layered perovskite neodymium dititanate by RPBE → static dielectric constant 43.9; vs expt.: static permittivity = 36 (ceramic, at 9.1 GHz)
Ca<sub>2</sub>O<sub>7</sub>Si<sub>2</sub>Zn (P-42<sub>1</sub>m, #113) by revPBE+D3 → static dielectric constant 11.4; vs expt.: static permittivity = 11 (polycrystal, microwave measurement)
BaGd<sub>2</sub>O<sub>5</sub>Zn (Pnma, #62) by r2SCAN+D4, with HSE06's ε∞ → static dielectric constant 20.7; vs expt.: static permittivity = 17.2 (ceramic, at 9.8 GHz)
marshite (copper monoiodide) by HSEsol → static dielectric constant 6.4; vs expt.: static permittivity = 6.5 (experimental value quoted from Hanson et al.)